First-principles data

With MACE-MPA-0 (machine-learned potential), we obtain for rock-salt MnO (Fm-3m) (remark: not the ground state; without LO-TO splitting) a maximum zone-center phonon frequency (no LO-TO splitting) of 208 cm^-1. Experiment gives it a highest zone-centre phonon of 267 cm⁻¹ (295 K, infrared reflectivity).
With DFT (LDA), we obtain for Ge2BiGaTe5 (P3m1) a formation energy per atom of -0.14 eV per atom.
With SevenNet-0 (machine-learned potential), we obtain for Ti2Si3C5 (P3m1) a lowest ω_opt(Γ) (< 0 if imaginary) of 64.58 cm^-1.
Calculations on NaCl-type GaP (at p = 1.5 GPa) with GFN1-xTB (tight binding) yield an enthalpy relative to the P63/mmc phase of -50.68 meV/atom.
With AM05, we obtain for AsNbSe4 (Cmmm) a cell volume per atom of 24.2 Å³/atom.
Calculations on InCu3Sr2O7 (Pmmm) with DFT-PBE yield a longest In bond length in the first coordination shell of 2.362 Å.
Calculations on Na3ClI2 (P-3m1) (ε_biax = +1.5% in the (0001) plane) with DFT (LDA) yield a calculated energy gap of 3.01 eV.
Calculations on ordered Cd0.5Zn0.5Te (R3m) (ε_biax = +2% in the (0001) plane) with bond-order (force field) (remark: without LO-TO splitting) yield a maximum zone-center phonon frequency (no LO-TO splitting) of 221 cm^-1.
Calculations on NiPt3GeSi3 (Pm) with PET-OMat-S (machine-learned potential) yield a B_0 of 159 GPa.
Calculations on ordered Zr0.5Ti0.5O2 (P21) with DFT (LDA) yield a shortest Zr–neighbor distance in the first coordination shell of 2.023 Å and a longest Zr bond length in the first coordination shell of 2.193 Å.
Calculations on BaH2GeO4 (I-42d) with DFT-PBEsol (remark: doubtful) yield a direction-averaged hole mass m_h (harmonic mean) of 4.128 m0.
Calculations on ordered Na0.5Li0.5S (P3m1) with DFT-HSE06 yield a calculated smallest valence-to-conduction band gap at the same k-point of 2.306 eV.
Calculations on La2NiZnS6 (R-3) (+3% biaxial strain in the (0001) plane, other dimensions held) with DFT-PBE yield an average distance from each atom to its closest neighbor of 2.500 Å, a shortest Ni–neighbor distance in the first coordination shell of 2.366 Å and a longest Ni bond length in the first coordination shell of 2.366 Å.
Calculations on SnCuIn3 (Cm) with PET-OMat-S (machine-learned potential) (remark: without LO-TO splitting) yield a maximum zone-center phonon frequency (no LO-TO splitting) of 160 cm^-1.
With PBE+D3(BJ), we obtain for Se (P3121) (ε_biax = +3% in the (0001) plane) a cell volume per atom of 25.6 Å³/atom. Experimentally, unstrained Se (P3221) has a volume of 27.10 Å³/atom (diffraction).
With DFT-PBEsol, we obtain for TaZrSi2 (Pm) a cell volume per atom of 16.1 Å³/atom.
With RPBE+D3, we obtain for ordered Ga0.5Al0.5N (P3m1) (P3m1-ordered, unlike-pair fraction 38%) (remark: doubtful: it includes the strain energy of another functional's geometry) an energy relative to the P3m1 ordering with 25% unlike pairs of 0.079 meV/atom.
Calculations on Sr2SbH (P4/mmm) with SevenNet-l3i5 (machine-learned potential) yield a lowest ω_opt(Γ) (< 0 if imaginary) of 45.05 cm^-1.
Calculations on cubic ZrO2 (Fm-3m) with revPBE yield a conduction-band effective mass of 0.81 m0.
Calculations on LiInO2 (I41/amd) (+2% uniaxial strain along [001]) with DFT-r2SCAN yield a lowest ω_opt(Γ) (< 0 if imaginary) of 120.0 cm^-1.
With DFT-PBEsol, we obtain for Hf2ZrNbO8 (P-4m2) a formation energy per atom of -3.31 eV per atom.
Calculations on ZrHfO4 (P-4m2) (-1% biaxial strain in the (001) plane) with RPBE yield an elastic strain energy of 4.102 meV/atom and a mean in-plane normal stress in the tension-positive convention of -5.304 GPa.
Calculations on ordered Cs0.5Rb0.5Br (P4/mmm) (lattice fixed to that of CsRbCl2) with DFT-PBE yield a calculated smallest valence-to-conduction band gap at the same k-point of 4.639 eV.
Calculations on InLiO (C2/m) with SevenNet-0 (machine-learned potential) yield a cell volume per atom of 16.8 Å³/atom.